HSE06 predicts that AuBaBr (No. 62) has a calculated least direct gap of 1.05 eV. r2SCANh gives MgCaSe2 (No. 166) a calculated least direct gap of 4.01 eV, a density of 3.99 g/cm³ and an energy above competing phases of 28 meV/atom. r2SCANh predicts that SrAcCuH6 (Cm) has a calculated least direct gap of 1.82 eV, a density of 5.97 g/cm³ and an energy above competing phases of 22 meV/atom. HSE06 predicts that RbSiF5 (No. 82) has a calculated least direct gap of 8.74 eV and a density of 2.82 g/cm³. HSE06 predicts that NbAlLi2O5 (No. 129) has a calculated least direct gap of 5.60 eV. HSE06 gives Cu2AgNa3O6 (No. 12) a calculated least direct gap of 2.60 eV. HSEsol predicts that LiBaSb (Amm2) has a calculated least direct gap of 0.54 eV and a density of 4.83 g/cm³. HSE06 predicts that gamma-Sr2GeSe4 has a calculated least direct gap of 2.71 eV. As measured, Sr2GeSe4 (Ama2) has a band gap of 2.0 eV (optical). r2SCANh gives hafnium tungstate (No. 5) a calculated least direct gap of 4.27 eV, a calculated band gap with spin-orbit coupling of 4.20 eV, a density of 8.43 g/cm³ and an energy above competing phases of 129 meV/atom. HSE06 predicts that TlNaCl2 (No. 227) has a calculated least direct gap of 4.49 eV. HSE06 predicts that VAg2O4 (No. 12) has a calculated least direct gap of 1.15 eV. r2SCAN+U gives WHoBa2O6 (No. 139) (remark: 4f levels left out) a calculated least direct gap of 0.98 eV. PBE0 predicts that SrLa2Ga2O7 (I4/mmm) has a calculated least direct gap of 5.76 eV, a density of 6.71 g/cm³ and an energy above competing phases of 43 meV/atom. HSE06 gives LiAgBi2Se4 (P-3m1) a calculated least direct gap of 1.53 eV. HSE06 predicts that SnO3H2 (No. 8) has a calculated least direct gap of 4.70 eV. HSE06 predicts that demicheleite-(Cl) (bismuth sulfide chloride) has a calculated least direct gap of 2.61 eV. As measured, it has a band gap of 1.89 eV (SbSI type). HSE06 gives Bi5La3O8Te4 (No. 99) a calculated least direct gap of 1.20 eV. HSE06 predicts that Cs3AuO2 (Ibam) has a calculated least direct gap of 2.72 eV. r2SCAN+rVV10 gives Bi2Rb3Br9 (No. 1) a calculated least direct gap of 3.46 eV. As measured, Bi2Rb3Br9 (orthorhombic, Pnma) has a band gap of 2.62 eV. PBE gives Bi2GeO5 (No. 36) a calculated least direct gap of 2.48 eV. Measurements on Bi2GeO5 (orthorhombic, Cmc21) find an optical gap of 3.35 eV (powder, nanostructure, from absorption edge near 370 nm, nanosheet microflowers, UV-vis diffuse reflectance). HSEsol gives AuNaSe2 (No. 127) a calculated least direct gap of 1.48 eV, a density of 6.56 g/cm³ and an energy above competing phases of 41 meV/atom. HSE06 gives TaRbCs2S4 (No. 14) a calculated least direct gap of 3.90 eV, a calculated band gap with spin-orbit coupling of 3.88 eV, a density of 3.81 g/cm³ and an energy above competing phases of -2 meV/atom. PBE predicts that PbSeO3 (Cc) has a calculated least direct gap of 3.56 eV. When PbSeO3 (P21/m) is measured, the band gap is 3.17 eV. HSE06 gives Cu2LiNa3S3 (No. 129) a calculated least direct gap of 1.89 eV. PBE gives VLiK2O4 (No. 12) a calculated least direct gap of 3.97 eV. HSE06 gives BiBa2I (No. 166) a calculated least direct gap of 1.47 eV. HSE06 predicts that Ga3Ir (No. 136) has a calculated least direct gap of 0.33 eV. r2SCAN+rVV10 gives Ti2CrMn2N5 (No. 160) a calculated least direct gap of 0.70 eV. HSEsol predicts that B1 thallium(I) chloride has a calculated least direct gap of 2.90 eV, a calculated band gap with spin-orbit coupling of 2.69 eV, a density of 6.16 g/cm³ and an energy above competing phases of -164 meV/atom. Experimentally, it has a density of 6.37 g/cm³ (NaCl structure). Experimentally, TlCl (Pm-3m) has a smallest direct gap of 3.42 eV and a band gap of 3.22 eV (indirect). HSE06 predicts that tetragonal sodium thiophosphate (No. 114) has a calculated least direct gap of 3.44 eV, a density of 2.19 g/cm³ and an energy above competing phases of -44 meV/atom. Experiment gives Na3PS4 (P-421c) a band gap of 4.05 eV (powder, UV-vis diffuse reflectance). Experiment gives Na3PS4 (cubic, I-43m) a density of 2.2 g/cm³ (approximate value). r2SCAN predicts that Hf2CaSrO6 (No. 146) has a calculated least direct gap of 5.05 eV. r2SCAN gives MgMoN2 (P63/mmc) a calculated least direct gap of 1.79 eV.